Calculated properties

Compound, Symmetry, measured, Method, Remark, Result
C40 TaSi2, P6422, "formation enthalpy = -28.5 kcal/mol (hexagonal, 298 K)", RPBE//rev-vdW-DF2, -, formation energy -0.45 eV per atom
Zn3N2 (trizinc dinitride), Ia-3, formation enthalpy = -43.5 kJ/mol (by oxide melt drop solution calorimetry), r²SCAN+rVV10//rev-vdW-DF2, not checked against measurements, formation energy -0.07 eV per atom
HfI3 (hafnium(III) iodide), P6_3/mcm, -, RPBE//rev-vdW-DF2, not checked against measurements; has imaginary modes, formation energy (from solid Hf and I₂ gas) -0.86 eV per atom
VO3, C2/m, -, optB88-vdW//rev-vdW-DF2, not checked against measurements; has imaginary modes; open d shells are described poorly without a U, formation energy -2.15 eV per atom
Ti2AlC, P63/mmc, -, RPBE on rescaled r²SCAN geometries, -, formation energy -0.73 eV per atom
MoP (molybdenum monophosphide), P-6m2, -, r²SCAN+rVV10 on rescaled r²SCAN geometries, -, formation energy -0.72 eV per atom
PtI3 (platinum triiodide), C2/c, -, rev-vdW-DF2, not checked against measurements, formation energy (from solid Pt and I₂ gas) -0.43 eV per atom
Sc5Cl8 (pentascandium octachloride), C2/m, -, RPBE//rev-vdW-DF2, not checked against measurements; has imaginary modes; open d shells are described poorly without a U, formation energy -1.71 eV per atom
Ti7P4, C2/m, -, optB88-vdW//rev-vdW-DF2, not checked against measurements, formation energy (from solid Ti and black phosphorus) -1.14 eV per atom
B-niobia, -, "Nb2O5 (phase not stated): formation enthalpy = -1905 kJ/mol, or -2.821 eV/atom (298 K)", r²SCAN+rVV10//rev-vdW-DF2, not checked against measurements; has imaginary modes, formation energy -2.93 eV per atom
FeB-type titanium monoboride, -, "formation enthalpy = -160.2 kJ/mol, or -0.8302 eV/atom (orthorhombic, 298 K)", r²SCAN+rVV10//rev-vdW-DF2, not checked against measurements, formation energy -0.92 eV per atom
TiB2 (titanium diboride), P6/mmm, "formation enthalpy = -323.9 kJ/mol, or -1.119 eV/atom", r²SCAN+rVV10 on rescaled r²SCAN geometries, -, formation energy -1.13 eV per atom
Sc5Si3, P6_3/mcm, formation enthalpy = -719.1 kJ/mol (solute-solvent drop calorimetry at 1473 K), optB88-vdW//rev-vdW-DF2, -, formation energy -0.77 eV per atom
tetragonal Ni12P5, -, -, r²SCAN+rVV10//rev-vdW-DF2, not checked against measurements; has imaginary modes, formation energy (from solid Ni and black phosphorus) -0.49 eV per atom
sigma-AlTa2, P4_2/mnm, "formation enthalpy = -34.2 kJ/mol (298 K, Knudsen effusion mass spectrometry)", optB88-vdW//rev-vdW-DF2, -, formation energy -0.23 eV per atom
PdBr2 (palladium dibromide), C2/c, -, RPBE//rev-vdW-DF2, not checked against measurements; counts from a falsely ferromagnetic state of an element; has imaginary modes, formation energy (from solid Pd and Br₂ gas) -0.32 eV per atom